{"formula": "RbBF₄", "sg": "Cmcm, #63", "xc": "DFT-HSE06", "theoretical band gap [eV]": 9.78}
{"formula": "zinc-blende ZnS", "case": "under uniaxial strain of -1.6% in the [110] direction", "xc": "GW (G0W0 from PBE)", "theoretical band gap [eV]": 3.07, "experiment": "unstrained ZnS (zincblende, F-43m): band gap 3.7 eV (300 K)"}
{"formula": "WMo₂N₃", "sg": "P6̄m2, #187", "xc": "PET-OMat-S (machine-learned potential)", "volume [Å³/atom]": 10.2}
{"formula": "Sr₂CaMoO₆", "sg": "Fm3̄m, #225", "xc": "PW91", "volume [Å³/atom]": 14.3, "experiment": "Sr2CaMoO6 (P21/c): volume 13.79 Å³/atom (diffraction)"}
{"formula": "Na₂NiVO₄", "sg": "Imma, #74", "xc": "PBE+U", "lattice constant a [Å]": 6.172, "lattice constant b [Å]": 6.314, "lattice constant c [Å]": 8.710}
{"formula": "Pb₃HfSnO₇", "sg": "I4mm, #107", "xc": "DFT-PBEsol", "mean electron effective mass [m_e]": 0.47}
{"formula": "Sc₂InGaS₆", "sg": "R3, #146", "xc": "DFT-r2SCAN", "hole mass (harmonic mean over directions) [m_e]": 0.568}
{"formula": "K2LiLuCl6", "sg": "R-3m", "xc": "MACE-MPA-0 (machine-learned potential)", "lowest optical phonon at the zone centre (negative if imaginary) [cm⁻¹]": -51.19}
{"formula": "In₂BiSe₄", "sg": "P4/nnc, #126", "xc": "DFT (LDA)", "hole mass (harmonic mean over directions) [m_e]": 0.565}
{"formula": "CsKNO₈Br", "sg": "I4̄m2, #119", "xc": "SevenNet-0 (machine-learned potential)", "shear modulus (Hill average) [GPa]": 6.24, "Young's modulus (Hill average) [GPa]": 16.76, "elastic constant C11 [GPa]": 33.92, "elastic constant C12 [GPa]": 13.82, "elastic constant C13 [GPa]": 10.48, "elastic constant C33 [GPa]": 25.48}
{"formula": "TiNb2N3", "sg": "P-3m1", "xc": "MS2", "density of states within about 0.2 eV of the Fermi level [states/eV per atom]": 0.415}
{"formula": "MgP₂SnS₆", "case": "2D sheet", "xc": "DFT (LDA)", "hole mass (harmonic mean over directions) [m_e]": 0.737}
{"formula": "LaBi₂AlO₆", "sg": "R3, #146", "xc": "DFT-PBEsol", "theoretical band gap [eV]": 2.70}
{"formula": "Zn2SSe", "sg": "P-4m2", "case": "-2.4% biaxial strain in the (001) plane", "xc": "HSE06@PBE", "theoretical band gap [eV]": 2.74}
{"formula": "L10 TiGa", "sg": "P4/mmm", "case": "-2.4% uniaxial strain along [001]", "xc": "DFT-r2SCAN", "remark": "without LO-TO splitting", "highest zone-center phonon frequency [cm-1]": 280}
{"formula": "Tl2Ga2Se3Te", "sg": "P3m1", "xc": "MACE-MPA-0+D3(BJ) (machine-learned potential)", "bulk modulus [GPa]": 27}
{"formula": "Zn₂InAl₃O₈", "sg": "Cm, #8", "xc": "SevenNet-0 (machine-learned potential)", "remark": "without LO-TO splitting", "highest zone-center phonon frequency [cm-1]": 674}
{"formula": "NbNiSi", "sg": "P4₂22, #93", "xc": "DFT-PBE", "density of states within about 0.4 eV of the Fermi level [states/eV per atom]": 0.852, "energy relative to the F-43m order [meV/atom]": 304.4}
{"formula": "B₂S₂Te", "sg": "I4₁md, #109", "case": "at 4.5 GPa", "xc": "DFT-PBE", "remark": "without LO-TO splitting", "highest zone-center phonon frequency [cm-1]": 785}
{"formula": "Ta₃VB₄", "sg": "Pm, #6", "xc": "DFT-PBE", "density of states within about 0.2 eV of the Fermi level [states/eV per atom]": 0.237}
{"formula": "Li2PbSn", "sg": "P4/mmm", "case": "-3% uniaxial strain along [110]", "xc": "DFT-PBE", "lowest optical phonon at the zone centre (negative if imaginary) [cm⁻¹]": 20.00}
{"formula": "Ge₂SbGaTe₅", "sg": "P3m1, #156", "case": "+1.6% isotropic strain within the (0001) plane", "xc": "rev-vdW-DF2", "lattice constant a [Å]": 4.262, "lattice constant c [Å]": 16.45, "density [g/cm³]": 6.255, "mean distance to the nearest neighbour [Å]": 2.944, "shortest distance from Sb to its first shell of neighbours [Å]": 3.015, "longest distance from Sb to its first shell of neighbours [Å]": 3.203}
{"formula": "Zr₃Ti₂N₅", "sg": "C2/m, #12", "case": "-1.5% isotropic strain within the (100) plane", "xc": "DFT-PBE", "density of states within about 0.2 eV of the Fermi level [states/eV per atom]": 0.395, "energy relative to the unstrained cell [meV/atom]": 8.919, "mean in-plane stress, positive in tension [GPa]": -8.757}
{"formula": "PbGe₂", "sg": "P3̄m1, #164", "xc": "DFT (LDA)", "bulk modulus [GPa]": 53}